First-principles data

Calculations on monoclinic Cu₂SiS₃ (Cc, monoclinic) (shear strain of +3.6% between the [100] and [010] directions) with HSE06 hybrid DFT yield a computed band gap of 2.5 eV. Experimentally, unstrained Cu2SiS3 (Cc) has a band gap of 2.56 eV (powder). With r2SCAN meta-GGA, we obtain for tetragonal MnRbSb (P4/nmm, tetragonal) (remark: not the ground state) a volume of 33 Å³ per atom. In the lab, it shows a volume of 31.60 Å³/atom (diffraction). With r2SCAN meta-GGA, we obtain for triclinic Mo₂CuZnO₈ (P1̄, triclinic) (at 8 GPa) a volume of 11 Å³ per atom. Calculations on tetragonal magnesium acetylide (MgC₂) (P4₂/mnm, tetragonal) (+0.75% biaxial strain parallel to (110)) with vdW-DF-C09 yield a computed band gap of 2.6 eV. Calculations on monoclinic Co₆FeHf₂ (C2/m, monoclinic) with PET-OMat-S (machine-learned potential) yield a shear modulus (Hill average) of 52.92 GPa, a Young's modulus (Hill average) of 142.6 GPa, a Poisson's ratio (Hill average) of 0.347, a longitudinal speed of sound in a polycrystal of 4.525 km/s, a transverse speed of sound in a polycrystal of 2.189 km/s and an elastic Debye temperature of 313.1 K. Calculations on triclinic bismuth niobate (+0.5% biaxial strain parallel to (010)) with DFT (PBEsol) yield an electron effective mass of 0.98 electron masses. Calculations on orthorhombic Mo₂VTiN₂ (Amm2, orthorhombic) with SCAN+rVV10 yield a density of states within about 0.2 eV of the Fermi level of 0.583 states/eV per atom. With MACE-MPA-0+D3(BJ) (machine-learned potential), we obtain for trigonal Cs₃ClBr₂ (P3̄m1, trigonal) an elastic constant C44 of 9.30 GPa, a Poisson's ratio (Hill average) of 0.329, a longitudinal speed of sound in a polycrystal of 2.392 km/s, a transverse speed of sound in a polycrystal of 1.208 km/s and an elastic Debye temperature of 113.1 K. Calculations on niobium gallium carbide MAX phase (P6₃/mmc, hexagonal) (+1.6% axial strain in the [112̄0] direction) with HSE06 hybrid DFT yield a computed band gap of 0.0 eV. Calculations on MnAlB (C2/m) with r2SCAN meta-GGA yield a lattice constant a of 7.531 Å, a lattice constant b of 2.928 Å, a lattice constant c of 5.599 Å, a density of 4.990 g/cm³, a mean distance to the nearest neighbour of 1.981 Å and a β of the conventional cell of 91.42 °. Calculations on orthorhombic carbon disulphide (CS₂) (Cmce, orthorhombic) with rVV10 yield a volume of 25 Å³ per atom. With v2-sregTM, we obtain for orthorhombic ordered NiGe₁.₅Si₀.₅ (Aem2, orthorhombic) (at 6 GPa) a computed band gap of 0.0 eV.